* cubic Ba2AuP (Fm-3m, #225), +0.75% biaxial strain in the (111) plane: GGA-PBEsol (remark: doubtful) static εr 38.7
* rhombohedral TiNb4 (R-3m, #166): HSE12 DOS near EF (about ±0.2 eV) 0.914 states/eV per atom
* L10 IrMn: vdW-DF-C09 net magnetic moment μ 0.00 μB/atom
* NiP2 (Pnnm): GGA-PBEsol electrical resistivity at 300 K 19.0 μΩ-cm
* Rb3AuC4N4 (R3c): GGA-PBEsol orientationally averaged electronic relative permittivity εr,∞ 2.661, long-wavelength refractive index n∞ averaged over polarisation directions 1.631, double refraction (ne − no) -0.005
* In4PAs2Sb (Pmm2): HSE calculated minimum direct energy gap 0.284 eV
* orthorhombic TaMoCoPt (Pmmm, #47): r²SCAN DOS near EF (about ±0.2 eV) 0.505 states/eV per atom, mean Fermi speed 5.617 10⁵ m/s
* Sr2Y (I4/mmm), on the lattice of Sr2Ca: GGA-PBEsol ⟨dNN⟩ 3.882 Å, avg. NN distance at the Y site (12 neighbors) 3.956 Å
* orthorhombic Cu3Ni3Sn2 (Fmmm, #69): HISS+SOC (remark: doubtful: it relaxed to a cell whose proportions differ from the given one's by over 8%) calculated band gap 0.00 eV
* tetragonal PtCu (P4/mmm, #123), on the lattice of PtPd: OFR2 DOS near EF (about ±0.2 eV) 1.051 states/eV per atom, mean Fermi speed 3.600 10⁵ m/s
* MgCd2Zn4O7 (Cm), -1% biaxial strain in the (001) plane: PBE0 calculated band gap 2.98 eV
* tetragonal BaPt2Au4 (I4/mmm, #139): MACE-MPA-0 (machine-learned potential) C44 26.32 GPa, Poisson's ratio (Hill) 0.374, polycrystalline longitudinal elastic wave velocity vl 3.204 km s⁻¹, isotropic aggregate VS 1.437 km s⁻¹, elastic Debye temperature θD 176.0 K
* orthorhombic Ba2Zn2SiPb (Amm2, #38): HSE V/N 30.3 Å³/atom
* rhombohedral NaLi2MoF6 (R-3, #148), +1.5% uniaxial strain along [0001]: MACE-MPA-0 (machine-learned potential) (remark: without LO-TO splitting) highest Γ-point phonon frequency 496 cm-1
* trigonal Fe2CoIr6 (P-31m, #162), +4.5% biaxial strain in the (0001) plane, other dimensions held: GGA-PBEsol net magnetic moment μ 0.81 μB/atom
* trigonal Ba3Fe2PbSe9 (P-3m1, #164): GGA-PBEsol net magnetic moment μ 0.40 μB/atom
* rock-salt CaO (Fm-3m), -1.5% uniaxial strain along [110]: GGA-PBEsol (remark: without LO-TO splitting) highest Γ-point phonon frequency 289 cm-1 [measured: unstrained CaO (Fm-3m): highest zone-centre phonon = 295 cm⁻¹ (infrared dielectric response)]
* hexagonal Y3IrNi2Al3 (P-62m, #189): LDA (remark: doubtful: it includes the strain energy of another functional's geometry) enthalpy of formation -0.69 eV/atom
* orthorhombic PbGe3Si (Imm2, #44): LDA enthalpy of formation 0.19 eV/atom
* tetragonal Ga3Al4Sb7 (I-4m2, #119): GGA-PBEsol enthalpy of formation -0.12 eV/atom
* rhombohedral ordered Sc0.25In0.5Al0.25N (R3m, #160), +1% biaxial strain in the (0001) plane: GW (G0W0@PBEsol) calculated band gap 2.38 eV
* tetragonal TaGaAl2 (I4/mmm, #139): AM05 calculated band gap 0.00 eV
* trigonal MoRuIrO6 (P3m1, #156): GGA-PBEsol (remark: without LO-TO splitting) highest Γ-point phonon frequency 601 cm-1
* monoclinic GaB4As5 (Cm, #8): r2SCAN+D4+SOC me* 0.29 m₀
* monoclinic PdCu2 (C2/m, #12): r²SCAN lowest q = 0 optical phonon frequency ν_opt (minus sign if imaginary) 106.2 cm-1
* wurtzite zinc telluride, +3.38% shear strain between [0001] and [1-100]: LDA calculated band gap 1.00 eV [measured: ZnTe (P63mc): band gap = 2.3 eV (nanostructure, micro-photoluminescence of single nanowires at room temperature)]
* trigonal ordered InSn0.5Ge0.5Te3 (P31m, #157): LDA V/N 31.6 Å³/atom
* AuInTe2 (P-4m2): r²SCAN mass density 7.060 g/cm3, ⟨dNN⟩ 2.761 Å, a-axis length 4.557 Å, lattice parameter c 6.421 Å, avg. NN distance at the Au site (4 neighbors) 2.733 Å
* CrB-type niobium monoboride (Cmcm, #63), +3% shear strain between [001] and [010]: SCAN+rVV10 calculated band gap 0.00 eV [measured: unstrained NbB (Cmcm): band gap = 0 eV (a metal, no gap)]
* monoclinic La2AgP2O (C2/m, #12): GGA-PBEsol enthalpy of formation -1.73 eV/atom
* ScHfZnSn (P4mm): PET-OMat-S (machine-learned potential) compression modulus 81 GPa
* monoclinic ordered Zn1.5Cd0.5OSe (C2, #5): r²SCAN (remark: doubtful) static εr 11.8